DFT results

Compound  Space group  Theory  Result  measured
YMnRuSi2  #119  hybrid DFT (HSE06)  calculated VBM–CBM gap 0.00 eV  -
AuI  #67  r2SCAN+rVV10  mean atomic volume 32.2 Å^3/atom  AuI (P42/ncm): volume = 32.48 Å³/atom (diffraction)